DFT results

formula & symmetry & system & functional & remark & result & lab value \\
\hline
HfNbF$_6$ (hafnium niobium fluoride) & P4/mmm & ordered, space group P4/mmm, 33% unlike pairs & r2SCAN meta-GGA & - & V/N 17.6 A^3/atom & - \\
In$_2$B$_4$PSb$_5$ & P3m1 & - & HLE17 & - & electronic DOS in a window of about ±0.4 eV centered on the Fermi energy 0.342 states/eV per atom & - \\
BaMoAsO$_6$ & P$\bar{3}$1m & - & HSE06 hybrid DFT & - & net magnetic moment μ 0.11 μB/atom & - \\
PtAuF6 & R-3 & at 4 GPa & r2SCAN meta-GGA & doubtful & unit-cell parameter c 14.48 Å; ⟨d⟩ from the Au site to its 6 NNs 2.249 Å & - \\
GaAlN2 & Cm & +1.5% biaxial strain in the (100) plane, other dimensions held & GLLB-SC & - & average electron effective mass 0.25 m_0 & - \\
La$_4$AgS$_7$ (lanthanum silver sulfide) & C2/m & - & OFR2 & doubtful: a missing or small moment may come from starting with too little spin, or none & electronic DOS in a window of about ±0.4 eV centered on the Fermi energy 0.063 states/eV per atom & - \\
Al$_2$SbBi & P$\bar{4}$m2 & fixed Ga$_2$SbBi cell & DFT (PBEsol) & - & Voigt–Reuss–Hill shear modulus 25.92 GPa; VRH Young's modulus 66.71 GPa; c$_{11}$ 91.96 GPa; c$_{12}$ 24.09 GPa; c$_{13}$ 40.47 GPa & - \\
delafossite CuGaO$_2$ & R$\bar{3}$m & +2.25% shear, axes [1$\bar{1}$00] and [0001] & DFT (PBEsol) & - & E$_{strained}$ − E$_{unstrained}$ 0.519 meV per atom; shear stress component 0.659 GPa & - \\
TiSn3SSe7 & P3m1 & +1.5% biaxial strain in the (0001) plane & HSE06+D3 & - & lattice constant a 3.786 Å; unit-cell parameter c 24.84 Å; density 5.325 g cm⁻³; average distance from each atom to its closest neighbor 2.653 Å; shortest Se–neighbor distance in the first coordination shell 2.599 Å; longest center-to-vertex distance in the Se coordination polyhedron 2.692 Å & - \\
KMoBr$_6$ (potassium molybdenum bromide) & R$\bar{3}$m & - & MS0 & - & net magnetic moment μ 0.12 μB/atom & - \\
CdSnP$_2$ chalcopyrite & - & -2% equibiaxial strain in (100) & DFT (PBEsol) & - & hole conductivity effective mass (directional harmonic mean) 0.093 m_0; E$_{strained}$ − E$_{unstrained}$ 5.626 meV per atom; mean in-plane stress (negative in compression) -1.759 GPa & - \\
Li2CuIn & F-43m & - & MACE-MPA-0 (machine-learned potential) & without LO-TO splitting & top zone-centre optical mode 373 cm⁻¹ & - \\
Sc3CoAl & P63/mmc & - & mBEEF & doubtful: it includes the strain energy of another functional's geometry & ΔE$_f$ -0.25 eV per atom & - \\
Ca$_3$Ga$_3$Si$_2$SbO$_{14}$ & P321 & +3% equibiaxial strain in (0001) & DFT-LDA & - & computed band-gap energy 3.35 eV & - \\
D019 Fe$_3$Ga & - & ++− spin pattern & PBEsol+SOC & - & electronic DOS in a window of about ±0.2 eV centered on the Fermi energy 1.382 states/eV per atom; largest atomic spin magnetic moment 2.079 μB; maximum on-site orbital magnetic moment (absolute value) 0.071 μB; total energy with respect to the ferromagnetically initialised state 197.4 meV per Fe atom & Fe3Ga (Fm-3m): ordered moment 2.5 μB (for Fe) \\
Cs$_3$TaO$_4$ (cesium tantalum oxide) & Imm2 & - & LDA+U & doubtful & hole conductivity effective mass (directional harmonic mean) 4.648 m_0 & - \\
Ga$_4$BNP$_4$ & R3m & - & MACE-MPA-0 (machine-learned potential) & - & lowest zone-center optical phonon frequency (negative if imaginary) 53.92 cm⁻¹ & - \\
Cd4SnSiO8 & P2/m & at 3 GPa & DFT (PBEsol) & - & computed band-gap energy 0.72 eV & - \\
Cu$_2$HfSSe$_2$ & C2/m & under uniaxial strain of -1.2% in the [010] direction & r2SCAN meta-GGA & - & E$_{strained}$ − E$_{unstrained}$ 0.981 meV per atom; tension-positive uniaxial stress -1.216 GPa & - \\
tetragonal TiRh & - & ε$_{biax}$ = +2% in the (001) plane, all other strains zero & HSEsol & - & electronic DOS in a window of about ±0.2 eV centered on the Fermi energy 0.793 states/eV per atom; mean Fermi speed 5.323 10⁵ m/s & - \\
BiVO$_3$ (bismuth vanadium oxide) & R3c & fixed BiNiO$_3$ cell & DFT (PBEsol) & - & electronic DOS in a window of about ±0.2 eV centered on the Fermi energy 0.619 states/eV per atom; spin polarisation of the electronic states near the Fermi level 92.10 %; largest atomic spin magnetic moment 1.712 μB & - \\
NaInHfF$_6$ (sodium indium hafnium fluoride) & P312 & - & DFT (PBEsol) & without LO-TO splitting & top zone-centre optical mode 577 cm⁻¹ & - \\
ZrNb3FeN5 & Imm2 & - & PET-OMat-S (machine-learned potential) & - & lowest zone-center optical phonon frequency (negative if imaginary) -63.29 cm⁻¹ & - \\
CsNaZnS$_2$ (cesium sodium zinc sulfide) & C2/c & under uniaxial strain of -3% in the [100] direction & HSE06 hybrid DFT & - & lattice constant a 7.616 Å; lattice constant b 12.42 Å; unit-cell parameter c 6.388 Å; density 3.574 g cm⁻³; average distance from each atom to its closest neighbor 2.668 Å; shortest S–neighbor distance in the first coordination shell 2.363 Å & - \\
Pd2Cu13 & P-1 & +1.5% biaxial strain in the (001) plane & DFT (PBEsol) & - & electronic DOS in a window of about ±0.4 eV centered on the Fermi energy 0.322 states/eV per atom; E$_{strained}$ − E$_{unstrained}$ 3.289 meV per atom; mean in-plane stress (negative in compression) 2.797 GPa & - \\
C$_{10}$H$_8$Cl$_2$CuI$_2$N$_2$ & P$\bar{1}$ & +1.5% [100] uniaxial strain, lateral dimensions fixed & optB88-vdW & doubtful & average electron effective mass 2.94 m_0 & - \\
Ti-Rh-Pd-Ga compound TiRhPdGa & F$\bar{4}$3m & - & PET-OMat-S (machine-learned potential) & - & V/N 14.9 A^3/atom & - \\
La2PdCuGe2 & P-6m2 & - & r2SCAN meta-GGA & - & ΔE$_f$ -0.89 eV per atom & - \\
ZrS$_2$O$_6$ & P$\bar{3}$m1 & - & rev-vdW-DF2 & - & V/N 14.9 A^3/atom & - \\
Ir$_3$RuO$_8$ (iridium ruthenium oxide) & Immm & - & r2SCAN meta-GGA & - & V/N 10.6 A^3/atom & - \\
V-Ru compound VRu$_7$ & Fm$\bar{3}$m & fixed VNi$_7$ cell & DFT (PBEsol) & - & bulk modulus K 835 GPa & - \\
Ti$_4$GaC$_2$S & P$\bar{6}$m2 & - & HSEsol & - & computed band-gap energy 0.00 eV & - \\